First-principles data

IrCoGe₂Si₂ (No. 166); r2SCAN+rVV10; cell volume per atom: 15 Å³/atom
ordered Zn₀.₇₅Cd₀.₂₅Se (No. 215); r2SCAN; cell volume per atom: 24 Å³/atom
AgBiSBr2 (Cmcm); PET-OMAD-S (machine-learned potential); cell volume per atom: 25 Å³/atom
Ga₇AlAs₇Bi (No. 160); r2SCAN+D3(BJ); cell volume per atom: 23 Å³/atom
Ag₃Zr (No. 194); AM05; cell volume per atom: 18 Å³/atom
AuYO₂ (No. 166); r2SCAN; cell volume per atom: 16 Å³/atom
CsNa2SbSe2S2 (Fmm2); r2SCAN+SOC; cell volume per atom: 32 Å³/atom
VB2 (R-3m); BEEF-vdW; cell volume per atom: 8 Å³/atom [measured: VB2 (P6/mmm): volume 7.93 Å³/atom (295 K, diffraction)]
Al₄InAsSb₄ (No. 160), ε_[11-20] = +1.5%, uniaxial; SOGGA; cell volume per atom: 29 Å³/atom
Ag₂RuSc₃ (No. 123), ε_[001] = +1%, uniaxial; PET-OMat-S (machine-learned potential); cell volume per atom: 19 Å³/atom
HfSn3S3Se5 (P3m1), +1% uniaxial strain along [11-20]; r2SCAN+D3(BJ); cell volume per atom: 25 Å³/atom
AuTi₃ (No. 123); EAM (force field) (remark: doubtful: it relaxed to a cell whose proportions differ from the given one's by over 8%); cell volume per atom: 18 Å³/atom [measured: AuTi3 (Pm-3m): volume 17.83 Å³/atom (diffraction)]